Relaxed structures from a DFT study of interstitial Pd in BeO (P63mc)

They can include metastable forms and reference structures, such as a clean host or a free molecule. Learned potentials proposed many of the starting structures, and made any amorphous part.

A periodic cell (Be52O52Pd, charge +2), relaxed in r2SCAN with forces of up to 0.15 eV/Å left:
105
Lattice="6.7271 6.991 0 -2.6908 9.3213 0 4.0363 2.3303 8.741" pbc="T T T"
O 4.893 6.391 1.544
O 1.329 3.876 1.65
O 4.022 3.918 1.639
O -0.014 6.211 1.627
O 2.567 6.215 1.641
O 1.443 8.55 1.644
O 6.737 8.479 1.64
O 3.992 8.633 1.629
O -0.863 8.705 1.563
O 5.41 10.822 1.625
O 2.678 10.867 1.635
O 0.074 10.964 1.646
O 4.034 13.008 1.596
Pd 4.03 15.399 1.797
Be 5.483 12.317 2.043
Be 2.57 12.351 2.064
Be 2.688 3.147 2.183
Be 1.302 5.423 2.18
Be 3.862 5.439 2.198
Be 0.167 7.743 2.203
Be 2.707 7.773 2.179
Be 5.234 7.879 2.196
Be 1.369 10.088 2.173
Be 4.02 10.127 2.17
Be 6.743 10.074 2.175
Be -1.179 10.201 2.203
Be 4.059 13.48 3.007
O 2.704 3.128 3.834
O 1.308 5.444 3.831
O 4.009 5.449 3.831
O 0.023 7.778 3.838
O 2.694 7.777 3.834
O 5.372 7.767 3.814
O 8.091 7.771 3.824
O 1.358 10.124 3.833
O 4.034 10.12 3.825
O 6.72 10.105 3.81
O 2.769 12.515 3.809
O 5.295 12.51 3.799
O 4.034 14.706 3.967
Be 1.338 3.896 4.365
Be 4.011 3.928 4.379
Be 2.665 6.232 4.376
Be 5.329 6.233 4.399
Be 6.723 8.549 4.356
Be 1.365 8.566 4.382
Be 4.025 8.55 4.371
Be 5.38 10.846 4.358
Be 0.015 10.899 4.378
Be 2.697 10.857 4.368
Be 6.741 13.242 4.383
Be 5.427 15.553 4.399
Be 4.031 13.098 4.733
O 4.048 3.894 6.009
O 2.683 6.226 6.012
O 5.374 6.225 6.022
O 1.345 8.575 6.039
O 4.033 8.559 5.998
O 6.716 8.555 5.987
O 9.421 8.561 6.023
O 2.692 10.903 6.018
O 5.39 10.904 5.986
O 8.07 10.889 5.998
O 6.71 13.216 6.013
O 5.379 15.545 6.018
O 4.039 13.198 6.19
Be 2.68 3.136 6.531
Be 2.695 7.778 6.54
Be 5.374 7.783 6.541
Be 8.051 7.78 6.518
Be 1.341 10.127 6.54
Be 4.06 10.102 6.519
Be 6.737 10.102 6.533
Be 8.071 12.44 6.537
Be 4.03 5.452 6.552
Be 2.652 12.433 6.617
Be 5.424 12.413 6.624
Be 4.03 14.808 6.601
Be 6.72 14.773 6.551
O 8.012 7.764 8.143
O 4.094 10.087 8.146
O 4.035 5.437 8.194
O 6.722 5.466 8.217
O 2.691 7.775 8.189
O 5.364 7.764 8.181
O 6.74 10.098 8.181
O 9.404 10.135 8.172
O 5.398 12.426 8.231
O 2.694 12.451 8.219
O 8.066 12.452 8.181
O 6.712 14.775 8.194
O 8.074 17.129 8.295
Be 9.247 8.61 8.633
Be 4.029 3.893 8.717
Be 5.369 6.222 8.734
Be 4.046 8.547 8.696
Be 6.679 8.549 8.722
Be 2.86 10.924 8.658
Be 5.428 10.873 8.739
Be 8.054 10.911 8.712
Be 4.06 13.243 8.736
Be 6.731 13.209 8.721
Be 9.42 13.192 8.695
Be 8.068 15.513 8.687
Be 5.361 15.563 8.713

A periodic cell (Be52O52Pd, charge +4), relaxed in r2SCAN with forces of up to 0.48 eV/Å left:
105
Lattice="6.7271 6.991 0 -2.6908 9.3213 0 4.0363 2.3303 8.741" pbc="T T T"
Be 1.345 3.895 0.016
Be -0.011 6.201 0.015
Be 2.667 6.233 0.014
Be 1.359 8.559 0.025
Be 2.687 10.878 0.031
Be 5.351 10.894 0.017
Be 1.34 13.202 0.024
Be 3.992 8.584 0.065
Be 0.035 10.898 0.068
Be 4.021 13.162 0.06
Pd 6.705 7.001 0.67
O -0.013 6.228 1.648
O 1.343 3.878 1.673
O 4.028 3.893 1.698
O 2.695 6.223 1.651
O 1.33 8.554 1.665
O 4.037 8.553 1.697
O -0.016 10.882 1.73
O 2.681 10.881 1.692
O 5.38 10.876 1.655
O 4.025 13.222 1.694
O 5.438 6.254 1.916
O 6.725 8.48 1.923
O -1.4 8.578 1.914
Be 2.679 3.127 2.181
Be 3.986 5.441 2.182
Be 1.335 5.458 2.177
Be 0.038 7.739 2.194
Be 2.675 7.772 2.197
Be 1.356 10.089 2.204
Be 4.037 10.114 2.205
Be 6.715 10.157 2.182
Be 2.69 12.423 2.201
Be 5.391 12.427 2.2
Be 5.267 7.836 2.425
Be -1.263 10.143 2.435
Be 4.037 14.646 2.426
O 1.335 5.457 3.821
O 4.037 5.463 3.85
O -0.013 7.766 3.846
O 2.68 7.776 3.837
O 6.715 10.098 3.827
O 5.387 12.427 3.845
O 1.35 10.097 3.902
O 4.036 10.099 3.868
O 2.694 12.425 3.904
O 2.701 3.114 4.017
O 5.347 7.793 3.972
O 8.084 7.776 3.999
O 4.031 14.725 3.978
Be 4.085 3.949 4.273
Be 1.251 3.953 4.332
Be 2.718 10.858 4.302
Be 2.66 6.24 4.359
Be 5.387 6.233 4.431
Be 1.336 8.497 4.355
Be 3.993 8.544 4.423
Be 6.693 8.579 4.433
Be 0.009 10.827 4.359
Be 5.386 10.887 4.368
Be 4.085 13.184 4.415
Be 6.72 13.209 4.387
Be 5.388 15.496 4.439
Be 2.639 3.164 5.891
O 2.657 6.248 6.007
O 1.318 8.521 6.017
O 4.012 8.523 6.049
O 5.416 10.886 6.016
O 8.037 10.915 5.995
O 6.718 13.21 6.045
O 4.039 3.933 6.103
O 5.403 6.237 6.055
O 9.397 8.547 6.116
O 6.688 8.579 6.055
O 2.711 10.86 6.119
O 4.06 13.192 6.054
O 5.367 15.494 6.063
Be 1.341 10.02 6.335
Be 2.744 12.462 6.328
Be 4.022 5.661 6.499
Be 7.877 7.661 6.503
Be 4.213 10.009 6.494
Be 2.659 7.776 6.583
Be 5.366 7.779 6.596
Be 6.74 10.124 6.593
Be 5.411 12.425 6.594
Be 8.053 12.456 6.576
Be 4.03 14.738 6.604
Be 6.71 14.731 6.599
Be 3.951 4.033 7.784
Be 9.254 8.556 7.783
Be 2.82 10.801 7.83
O 4.013 5.511 8.147
O 2.667 12.432 8.14
O 8.058 17.102 8.127
O 8.014 7.745 8.15
O 2.661 7.793 8.226
O 5.371 7.77 8.232
O 4.101 10.072 8.151
O 6.745 10.115 8.233
O 9.407 10.112 8.195
O 5.365 12.436 8.248
O 8.066 12.429 8.227
O 6.721 14.771 8.25
O 6.713 5.418 8.253

A periodic cell (Be52O52Pd), relaxed in r2SCAN with forces of up to 0.24 eV/Å left:
105
Lattice="6.7271 6.991 0 -2.6908 9.3213 0 4.0363 2.3303 8.741" pbc="T T T"
Be 2.662 6.221 0
Be 1.379 8.539 0.011
Be 0.012 10.905 0.003
O 4.828 6.459 1.507
O -0.788 8.788 1.517
O 1.346 3.925 1.649
O 4.044 3.931 1.648
O -0.043 6.225 1.647
O 4.008 8.675 1.646
O 6.754 8.678 1.616
O 2.666 10.866 1.647
O 5.407 10.863 1.644
O 2.545 6.219 1.651
O 1.477 8.545 1.652
O 0.079 11.009 1.653
O 4.022 12.95 1.659
Pd 4.034 15.688 1.69
Be 2.702 3.179 2.185
Be 1.289 5.453 2.189
Be 3.89 5.468 2.182
Be 0.142 7.778 2.182
Be 2.733 7.776 2.176
Be 5.261 7.902 2.208
Be 1.361 10.089 2.172
Be 6.748 10.139 2.181
Be -1.19 10.228 2.207
Be 4.024 10.153 2.187
Be 2.61 12.348 2.175
Be 5.427 12.343 2.175
Be 4.025 14.066 2.653
O 2.692 3.132 3.84
O 1.327 5.446 3.845
O 4.024 5.445 3.834
O 0.009 7.761 3.832
O 2.705 7.769 3.835
O 5.371 7.785 3.844
O 8.096 7.784 3.844
O 1.346 10.098 3.833
O 4.037 10.115 3.843
O 6.733 10.111 3.835
O 2.686 12.426 3.85
O 5.373 12.423 3.852
O 4.032 14.627 4.068
Be 1.342 3.898 4.376
Be 4.028 3.9 4.379
Be 2.679 6.225 4.373
Be 5.358 6.219 4.392
Be 1.354 8.542 4.365
Be 4.028 8.554 4.38
Be 6.731 8.554 4.357
Be 0.014 10.895 4.38
Be 2.683 10.86 4.378
Be 5.393 10.86 4.38
Be 6.726 13.21 4.387
Be 5.407 15.534 4.387
Be 4.035 13.088 4.554
O 4.044 3.901 6.011
O 2.686 6.222 6.014
O 5.376 6.228 6.029
O 1.343 8.535 5.999
O 4.031 8.547 6.01
O 6.721 8.552 6
O 9.417 8.56 6.011
O 2.692 10.877 6.015
O 5.395 10.874 6.017
O 8.072 10.889 6.013
O 6.718 13.207 6.029
O 5.391 15.539 6.021
O 4.043 13.164 6.11
Be 2.693 3.13 6.537
Be 2.687 7.773 6.549
Be 8.06 7.771 6.527
Be 1.341 10.088 6.535
Be 4.05 10.092 6.535
Be 4.034 5.456 6.552
Be 5.378 7.779 6.552
Be 6.739 10.096 6.552
Be 2.672 12.426 6.578
Be 5.4 12.409 6.599
Be 8.072 12.439 6.553
Be 4.037 14.767 6.564
Be 6.727 14.763 6.558
O 8.023 7.758 8.145
O 8.068 17.051 8.133
O 4.038 5.47 8.182
O 6.725 5.458 8.203
O 2.688 7.772 8.195
O 5.366 7.778 8.191
O 4.085 10.081 8.153
O 6.75 10.101 8.196
O 9.418 10.149 8.161
O 5.389 12.424 8.226
O 2.693 12.468 8.185
O 8.071 12.454 8.196
O 6.713 14.76 8.203
Be 4.04 3.93 8.72
Be 5.379 6.236 8.732
Be 4.028 8.551 8.722
Be 9.301 8.593 8.661
Be 2.807 10.915 8.675
Be 8.074 10.907 8.736
Be 6.725 13.21 8.74
Be 9.422 13.214 8.727
Be 8.065 15.533 8.718
Be 5.375 15.557 8.723

A periodic cell (Be52O52Pd, charge -2), relaxed in r2SCAN with forces of up to 0.43 eV/Å left:
105
Lattice="6.7271 6.991 0 -2.6908 9.3213 0 4.0363 2.3303 8.741" pbc="T T T"
Be -0.035 6.247 0.004
Be 1.326 8.555 0.007
Be 4.025 13.455 0.052
Pd 3.731 15.66 1.161
O 1.363 3.892 1.637
O 2.606 6.196 1.604
O 4.024 8.652 1.611
O 5.428 10.838 1.647
O 0.001 10.877 1.633
O 2.661 10.886 1.645
O 4.039 3.908 1.652
O 0.006 6.197 1.669
O 1.407 8.528 1.651
O 6.75 8.62 1.678
O 4.121 12.963 1.795
Be 2.702 3.107 2.155
Be 1.332 5.428 2.173
Be 2.781 7.738 2.16
Be 1.341 10.078 2.158
Be 6.765 10.115 2.189
Be 4.026 10.151 2.155
Be 5.452 12.314 2.224
Be 2.691 12.431 2.201
Be 3.882 5.42 2.28
Be 0.166 7.716 2.29
O -1.08 8.552 2.319
Be -1.31 10.111 2.273
O 4.853 6.519 2.434
Be 5.287 7.966 2.358
Be 4.469 14.386 2.408
O 2.681 3.09 3.802
O 1.346 5.42 3.838
O 2.771 7.747 3.814
O 1.34 10.073 3.816
O 4.039 10.137 3.806
O 6.747 10.163 3.843
O 2.665 12.426 3.842
O 0.154 7.641 3.94
O 8.041 7.876 3.915
O 5.413 12.413 3.886
O 4.032 14.674 3.914
O 3.878 5.304 3.975
Be 5.3 6.243 3.976
O 5.422 7.993 3.986
Be 5.436 15.537 4.193
Be 1.415 8.464 4.333
Be -0.029 10.9 4.325
Be 2.711 10.894 4.301
Be 4.009 3.842 4.402
Be 1.358 3.902 4.356
Be 2.677 6.193 4.421
Be 4.045 8.592 4.418
Be 6.743 8.639 4.441
Be 5.392 10.882 4.384
Be 4.026 13.176 4.422
Be 6.763 13.16 4.437
O 1.377 8.466 5.9
O 9.381 8.589 5.92
O 2.745 10.906 5.896
O 4.042 3.871 6.017
O 5.378 6.236 6.043
O 4.009 8.574 6.044
O 5.387 10.881 6.029
O 8.065 10.909 5.997
O 4.056 13.205 6.027
O 5.403 15.538 5.971
O 2.679 6.229 6.059
O 6.716 8.596 6.054
O 6.728 13.189 6.07
Be 1.364 10.06 6.183
Be 8.03 7.749 6.449
Be 2.685 3.153 6.489
Be 4.064 5.459 6.533
Be 5.364 7.762 6.536
Be 4.037 10.112 6.542
Be 2.702 12.449 6.504
Be 4.033 14.797 6.502
Be 6.739 14.785 6.536
Be 2.676 7.788 6.589
Be 6.731 10.122 6.572
Be 5.384 12.436 6.577
Be 8.078 12.449 6.583
O 1.346 10 7.636
O 8.001 7.757 8.081
O 9.379 10.165 8.079
O 2.718 12.481 8.097
O 4.036 5.453 8.2
O 6.738 5.454 8.2
O 2.683 7.8 8.225
O 5.354 7.788 8.198
Be 9.429 8.441 8.224
O 4.024 10.126 8.182
O 6.721 10.123 8.205
O 5.387 12.441 8.215
O 8.069 12.465 8.212
O 6.734 14.802 8.21
Be 2.519 10.824 8.433
Be 4.047 3.864 8.709
Be 5.381 6.226 8.706
Be 6.708 8.548 8.705
Be 8.081 10.9 8.719
Be 4.025 13.212 8.707
Be 9.426 13.239 8.732
Be 6.73 13.26 8.736
Be 5.401 15.574 8.724

A periodic cell (Be52O52Pd, charge -4), relaxed in r2SCAN with forces of up to 0.23 eV/Å left:
105
Lattice="6.7271 6.991 0 -2.6908 9.3213 0 4.0363 2.3303 8.741" pbc="T T T"
Be 1.327 3.872 0.02
Be 3.945 8.548 0.032
Be -0.07 10.857 0.008
Be 5.36 10.895 0.005
Pd 6.973 6.951 1.419
O 1.343 8.696 1.432
O -0.058 6.116 1.486
O 4.922 6.399 1.502
O 6.199 8.877 1.493
O 1.321 3.724 1.589
O 4.034 3.895 1.608
O 2.604 6.106 1.555
O 2.707 10.954 1.613
O 5.301 10.974 1.638
O 3.792 8.629 1.662
O 0.135 10.899 1.666
O 4.056 13.193 1.654
Be 2.658 3.103 2.141
Be 3.922 5.438 2.123
Be 5.084 7.883 2.143
Be 1.44 10.123 2.108
Be 3.996 10.135 2.145
Be 6.68 10.167 2.136
Be 5.396 12.434 2.139
Be 2.694 12.486 2.148
Be 0.428 7.584 2.158
Be 2.376 7.647 2.294
Be 4.587 14.572 2.344
Be 1.286 5.939 2.398
Be -0.813 9.754 2.369
O -0.742 8.2 2.793
O 2.717 3.101 3.809
O 4.014 5.434 3.804
O 5.383 7.779 3.806
O 1.376 10.049 3.801
O 4.05 10.118 3.819
O 6.716 10.103 3.809
O 2.688 12.419 3.807
O 5.418 12.45 3.83
O 1.369 5.358 3.927
O 2.811 7.76 3.949
O 8.139 7.84 3.932
O 3.992 14.696 3.913
Be 1.353 3.836 4.331
Be 4.031 3.9 4.312
Be 5.388 6.202 4.298
Be 6.756 8.533 4.295
Be 2.693 10.865 4.327
Be 5.394 10.888 4.334
Be 5.507 15.458 4.3
Be 2.693 6.209 4.394
Be 1.427 8.462 4.42
Be 4.087 8.553 4.381
Be 0.041 10.886 4.373
Be 4.041 13.195 4.371
Be 6.79 13.143 4.494
O 6.846 14.662 4.705
O 4.012 3.908 5.945
O 2.67 6.204 6.033
O 5.354 6.215 5.981
O 4.086 8.55 6.014
O 6.714 8.553 5.974
O 9.438 8.558 5.985
O 8.065 10.828 5.982
O 2.705 10.91 5.957
O 5.367 10.857 5.978
O 4.059 13.206 5.98
O 1.522 8.636 6.097
O 5.292 15.578 6.104
O 6.726 13.011 6.157
Be 6.753 14.761 6.311
Be 2.672 3.105 6.504
Be 4.027 5.456 6.521
Be 5.4 7.757 6.524
Be 8.051 7.765 6.518
Be 1.355 10.12 6.518
Be 4.032 10.096 6.498
Be 6.716 10.078 6.518
Be 2.688 12.477 6.457
Be 4.022 14.771 6.55
Be 2.726 7.779 6.564
Be 5.358 12.401 6.566
Be 8.074 12.364 6.594
O 2.677 12.539 8.006
O 4.003 5.489 8.131
O 5.365 7.749 8.141
O 8.02 7.774 8.135
O 4.013 10.092 8.103
O 6.681 10.093 8.143
O 9.315 10.148 8.089
O 7.977 17.075 8.072
O 6.707 5.431 8.196
O 2.666 7.76 8.173
O 8.06 12.425 8.226
O 5.334 12.465 8.164
O 6.726 14.773 8.189
Be 2.661 10.891 8.585
Be 5.339 10.915 8.642
Be 3.909 3.957 8.688
Be 4.011 8.52 8.674
Be 6.685 8.518 8.715
Be 9.316 8.594 8.693
Be 6.705 13.248 8.686
Be 5.373 15.54 8.677
Be 8.052 15.588 8.705

A periodic cell (Be52O52Pd, charge -3, net moment 1 μB), relaxed in r2SCAN with forces of up to 0.51 eV/Å left:
105
Lattice="6.7271 6.991 0 -2.6908 9.3213 0 4.0363 2.3303 8.741" pbc="T T T"
Be 3.964 8.559 0.006
Be -0.067 10.857 0.008
Be 5.355 10.905 0.006
Pd 4.271 16.257 1.4
O -0.024 6.101 1.511
O 4.916 6.421 1.497
O 1.367 8.636 1.489
O 6.256 8.883 1.487
O 1.323 3.866 1.637
O 4.024 3.908 1.623
O 2.585 6.163 1.577
O 2.693 10.948 1.626
O 5.304 10.977 1.647
O 3.814 8.635 1.653
O 0.108 10.897 1.672
O 4.06 13.193 1.663
Be 3.939 5.46 2.129
Be 5.117 7.901 2.14
Be 1.426 10.12 2.128
Be 3.993 10.15 2.15
Be 2.681 3.101 2.161
Be 1.303 5.491 2.207
Be 0.435 7.508 2.159
Be 2.52 7.713 2.22
Be 6.657 10.17 2.154
Be 5.383 12.434 2.156
Be 2.693 12.489 2.156
Be -0.818 9.721 2.38
Be 4.576 14.565 2.363
O -0.723 8.148 2.776
O 2.707 3.107 3.813
O 4.008 5.443 3.798
O 5.375 7.783 3.793
O 1.372 10.058 3.812
O 4.041 10.116 3.818
O 6.718 10.106 3.809
O 2.683 12.426 3.816
O 5.413 12.447 3.837
O 1.355 5.372 3.874
O 2.76 7.763 3.887
O 8.14 7.819 3.93
O 3.994 14.697 3.921
Be 1.348 3.849 4.35
Be 4.029 3.908 4.32
Be 5.389 6.205 4.301
Be 6.756 8.527 4.297
Be 2.691 10.877 4.337
Be 5.386 10.883 4.345
Be 5.517 15.444 4.296
Be 2.676 6.211 4.367
Be 4.067 8.547 4.364
Be 0.03 10.886 4.379
Be 4.038 13.2 4.386
Be 1.433 8.508 4.473
Be 6.78 13.133 4.504
O 6.885 14.653 4.67
O 4.013 3.919 5.949
O 2.661 6.217 6.014
O 5.356 6.221 5.981
O 4.068 8.546 5.998
O 6.711 8.555 5.972
O 9.431 8.561 5.989
O 8.064 10.841 5.983
O 2.7 10.918 5.965
O 5.359 10.856 5.986
O 4.055 13.207 5.995
O 1.515 8.643 6.105
O 5.307 15.567 6.094
O 6.717 13.011 6.159
Be 6.751 14.749 6.3
Be 2.674 3.112 6.502
Be 4.023 5.47 6.514
Be 5.395 7.764 6.511
Be 8.049 7.759 6.513
Be 1.349 10.129 6.529
Be 4.024 10.095 6.498
Be 6.713 10.083 6.514
Be 2.684 12.483 6.471
Be 4.027 14.773 6.548
Be 2.718 7.783 6.572
Be 5.353 12.398 6.58
Be 8.072 12.378 6.594
O 2.668 12.55 8.021
O 4.008 5.513 8.134
O 5.364 7.766 8.141
O 8.005 7.771 8.133
O 4.014 10.093 8.115
O 6.686 10.1 8.145
O 9.323 10.153 8.088
O 7.968 17.081 8.079
O 6.695 5.442 8.213
O 2.67 7.773 8.184
O 5.336 12.447 8.19
O 8.063 12.434 8.226
O 6.718 14.772 8.197
Be 2.653 10.898 8.578
Be 3.92 3.969 8.673
Be 5.361 6.225 8.726
Be 4.006 8.534 8.67
Be 6.691 8.538 8.701
Be 9.303 8.593 8.684
Be 5.343 10.902 8.667
Be 6.704 13.251 8.696
Be 5.374 15.543 8.681
Be 8.041 15.592 8.709

A periodic cell (Be52O52Pd, charge -1, net moment 1 μB), relaxed in r2SCAN with forces of up to 0.22 eV/Å left:
105
Lattice="6.7271 6.991 0 -2.6908 9.3213 0 4.0363 2.3303 8.741" pbc="T T T"
Be 1.343 8.539 0.044
Be 4.027 8.572 0.002
Be -0.009 10.901 0.019
Be 2.676 10.888 0.014
Be 4.03 13.214 0.01
O -0.745 8.904 1.388
O 4.852 6.498 1.453
O 1.346 3.919 1.645
O 4.055 3.946 1.647
O 0.01 6.183 1.587
O 2.573 6.22 1.648
O 6.742 8.641 1.614
O 4.005 8.668 1.646
O 5.414 10.826 1.618
O 1.458 8.532 1.671
O 2.658 10.874 1.655
O 0.069 11.039 1.661
O 4.051 12.915 1.656
Pd 4.05 15.397 1.907
Be 5.471 12.306 2.028
Be -1.263 10.195 2.15
Be 2.711 3.19 2.18
Be 1.315 5.457 2.173
Be 3.947 5.489 2.163
Be -0.044 7.777 2.19
Be 2.719 7.779 2.177
Be 5.322 7.863 2.158
Be 1.336 10.086 2.166
Be 4.011 10.144 2.176
Be 6.754 10.112 2.163
Be 2.648 12.398 2.183
Be 4.591 13.829 2.916
O 2.678 3.145 3.837
O 1.317 5.453 3.839
O 4.013 5.455 3.827
O 2.718 7.777 3.841
O 5.38 7.785 3.832
O 8.085 7.796 3.835
O 1.338 10.104 3.836
O 4.032 10.127 3.836
O 6.718 10.128 3.82
O 5.331 12.49 3.816
O 0.064 7.781 3.883
O 2.654 12.413 3.868
O 3.99 14.594 4.196
Be 6.728 8.553 4.347
Be 5.387 15.526 4.346
Be 1.332 3.906 4.366
Be 4.009 3.912 4.367
Be 2.679 6.234 4.363
Be 5.365 6.205 4.372
Be 1.373 8.557 4.371
Be 4.044 8.552 4.363
Be -0.002 10.895 4.362
Be 2.663 10.861 4.371
Be 5.375 10.877 4.359
Be 6.738 13.241 4.392
Be 3.913 13.09 4.626
O 4.031 3.913 6
O 2.674 6.228 6.011
O 5.356 6.242 6.042
O 1.351 8.55 6.015
O 4.032 8.555 5.999
O 6.719 8.565 5.994
O 9.415 8.571 6.003
O 2.678 10.879 6.011
O 5.388 10.89 5.997
O 8.06 10.898 6.005
O 6.705 13.211 6.031
O 5.396 15.554 6.034
O 4.026 13.143 6.156
Be 2.683 3.138 6.531
Be 4.029 5.464 6.55
Be 2.686 7.783 6.546
Be 5.38 7.784 6.542
Be 8.063 7.778 6.528
Be 1.332 10.097 6.546
Be 4.039 10.101 6.529
Be 6.728 10.105 6.551
Be 2.644 12.426 6.592
Be 5.389 12.41 6.617
Be 8.06 12.445 6.553
Be 4.034 14.779 6.553
Be 6.724 14.78 6.561
O 8.03 7.768 8.142
O 4.07 10.082 8.129
O 9.411 10.163 8.146
O 8.056 17.076 8.149
O 4.033 5.472 8.179
O 6.724 5.466 8.202
O 2.693 7.771 8.188
O 5.38 7.779 8.174
O 6.736 10.108 8.193
O 5.379 12.425 8.238
O 2.654 12.491 8.166
O 8.059 12.457 8.191
O 6.714 14.766 8.207
Be 4.025 3.918 8.724
Be 5.382 6.238 8.726
Be 4.046 8.56 8.689
Be 6.712 8.558 8.74
Be 9.339 8.607 8.687
Be 2.751 10.939 8.693
Be 9.416 13.203 8.704
Be 5.377 15.567 8.726

A periodic cell (Be52O52Pd, charge +1, net moment 1 μB), relaxed in r2SCAN with forces of up to 0.31 eV/Å left:
105
Lattice="6.7271 6.991 0 -2.6908 9.3213 0 4.0363 2.3303 8.741" pbc="T T T"
Be 2.688 10.901 0.003
O 4.845 6.451 1.51
O -0.824 8.758 1.522
O 1.332 3.899 1.647
O -0.037 6.223 1.632
O 2.543 6.224 1.646
O 6.745 8.548 1.634
O 1.472 8.574 1.638
O 3.99 8.661 1.634
O 5.413 10.792 1.603
O 0.073 10.993 1.647
O 4.045 3.94 1.653
O 2.685 10.912 1.652
O 4.09 13.016 1.668
Pd 4.019 15.396 1.849
Be 5.474 12.248 2.001
Be 2.705 3.168 2.182
Be 1.298 5.436 2.186
Be 3.881 5.465 2.187
Be 0.186 7.799 2.159
Be 2.721 7.781 2.173
Be 5.253 7.883 2.176
Be 1.373 10.124 2.171
Be 4.005 10.141 2.176
Be 6.754 10.072 2.169
Be -1.2 10.201 2.181
Be 2.651 12.425 2.193
Be 4.681 13.779 2.93
O 2.675 3.13 3.836
O 4.009 5.449 3.834
O 1.312 5.451 3.838
O -0.012 7.769 3.814
O 2.689 7.779 3.832
O 5.369 7.773 3.816
O 8.078 7.777 3.829
O 1.336 10.106 3.833
O 4.028 10.13 3.832
O 6.71 10.117 3.814
O 5.333 12.521 3.78
O 2.662 12.432 3.866
O 4.046 14.665 4.05
Be 1.329 3.897 4.367
Be 3.998 3.904 4.379
Be 2.672 6.233 4.373
Be 5.34 6.221 4.386
Be 1.355 8.565 4.373
Be 4.025 8.557 4.366
Be 6.716 8.555 4.352
Be 0.002 10.899 4.377
Be 2.665 10.867 4.382
Be 5.371 10.865 4.357
Be 6.749 13.231 4.4
Be 5.412 15.578 4.435
Be 3.892 13.124 4.609
O 4.028 3.903 6.014
O 2.678 6.23 6.012
O 5.369 6.231 6.023
O 1.337 8.561 6.018
O 4.029 8.557 5.998
O 6.712 8.562 5.989
O 9.412 8.565 6.02
O 2.678 10.884 6.028
O 5.383 10.905 5.984
O 8.059 10.895 6.001
O 6.708 13.225 6.018
O 5.388 15.553 6.04
O 4.018 13.186 6.125
Be 2.676 3.137 6.536
Be 4.028 5.454 6.549
Be 2.686 7.782 6.541
Be 5.372 7.784 6.541
Be 8.05 7.789 6.535
Be 4.046 10.106 6.521
Be 6.727 10.108 6.537
Be 8.062 12.444 6.544
Be 1.332 10.112 6.563
Be 2.649 12.43 6.596
Be 5.391 12.429 6.592
Be 4.028 14.789 6.581
Be 6.726 14.779 6.571
O 8.012 7.77 8.149
O 4.09 10.094 8.144
O 4.038 5.449 8.185
O 6.725 5.467 8.21
O 2.691 7.775 8.195
O 5.361 7.774 8.183
O 6.738 10.107 8.182
O 9.407 10.149 8.166
O 5.391 12.442 8.217
O 2.69 12.464 8.2
O 8.057 12.457 8.182
O 6.723 14.784 8.214
O 8.068 17.107 8.23
Be 4.033 3.902 8.722
Be 5.374 6.231 8.729
Be 4.04 8.561 8.689
Be 6.685 8.557 8.731
Be 9.268 8.615 8.663
Be 2.823 10.93 8.673
Be 5.422 10.89 8.733
Be 8.057 10.914 8.722
Be 4.051 13.246 8.74
Be 9.418 13.186 8.681
Be 8.073 15.537 8.724
Be 5.372 15.568 8.734

A periodic cell (Be52O52Pd, charge +3, net moment 1 μB), relaxed in r2SCAN with forces of up to 0.44 eV/Å left:
105
Lattice="6.7271 6.991 0 -2.6908 9.3213 0 4.0363 2.3303 8.741" pbc="T T T"
Be 1.355 3.892 0.024
Be 0 6.201 0.029
Be 2.671 6.23 0.02
Be 1.356 8.554 0.038
Be 3.986 8.586 0.03
Be 2.686 10.878 0.035
Be 5.359 10.888 0.021
Be 1.344 13.199 0.029
Be 0.041 10.897 0.067
Be 4.029 13.159 0.065
Pd 6.727 6.985 0.658
O 1.347 3.868 1.664
O 4.038 3.887 1.682
O 0.007 6.211 1.659
O 2.71 6.213 1.656
O 1.355 8.544 1.677
O 4.06 8.54 1.673
O -0.002 10.858 1.712
O 2.694 10.877 1.694
O 5.39 10.867 1.657
O 4.037 13.211 1.697
O 5.441 6.232 1.93
O 6.743 8.468 1.918
O -1.317 8.528 1.997
Be 2.688 3.108 2.2
Be 1.352 5.439 2.181
Be 4.017 5.43 2.192
Be 0.048 7.732 2.229
Be 2.697 7.763 2.195
Be 1.362 10.085 2.211
Be 4.048 10.1 2.2
Be 6.73 10.12 2.182
Be 2.69 12.427 2.209
Be 5.402 12.422 2.203
Be 5.296 7.814 2.41
Be -1.246 10.099 2.429
Be 4.08 14.66 2.419
O 1.347 5.441 3.823
O 2.696 7.767 3.84
O 6.726 10.101 3.828
O 5.395 12.421 3.847
O 2.7 3.11 3.892
O 4.034 5.441 3.866
O 0.029 7.74 3.889
O 1.35 10.1 3.91
O 4.04 10.095 3.865
O 2.69 12.422 3.907
O 5.356 7.783 3.969
O 8.102 7.78 4.009
O 4.041 14.718 3.984
Be 1.311 3.914 4.334
Be 4.038 3.915 4.314
Be 2.717 10.859 4.305
Be 2.67 6.223 4.358
Be 5.389 6.214 4.419
Be 1.353 8.501 4.366
Be 4.008 8.538 4.414
Be 6.71 8.575 4.415
Be 0.01 10.887 4.381
Be 5.4 10.88 4.363
Be 4.082 13.179 4.41
Be 6.738 13.192 4.394
Be 5.411 15.494 4.424
O 2.661 6.249 6.012
O 1.333 8.52 6.024
O 4.018 8.521 6.045
O 6.692 8.571 6.047
O 5.407 10.883 6.015
O 8.025 10.917 5.975
O 4.064 13.192 6.046
O 4.035 3.932 6.098
O 5.404 6.234 6.052
O 9.394 8.544 6.121
O 2.716 10.856 6.123
O 6.719 13.207 6.052
O 5.375 15.496 6.059
Be 2.595 3.184 6.337
Be 2.745 12.467 6.349
Be 1.338 10.021 6.353
Be 4.025 5.636 6.487
Be 7.903 7.672 6.491
Be 4.2 10.009 6.495
Be 2.669 7.774 6.59
Be 5.373 7.775 6.594
Be 6.726 10.119 6.576
Be 5.408 12.422 6.591
Be 8.05 12.459 6.567
Be 4.038 14.741 6.595
Be 6.715 14.734 6.595
Be 3.993 4.027 7.846
Be 9.276 8.525 7.841
Be 2.812 10.806 7.856
O 9.319 10.169 8.006
O 4.022 5.508 8.148
O 2.699 12.453 8.103
O 8.059 17.073 8.112
O 6.723 5.42 8.243
O 8.015 7.744 8.153
O 2.673 7.786 8.235
O 5.377 7.767 8.23
O 4.095 10.074 8.155
O 6.728 10.113 8.223
O 5.371 12.43 8.243
O 8.061 12.443 8.222
O 6.726 14.766 8.248
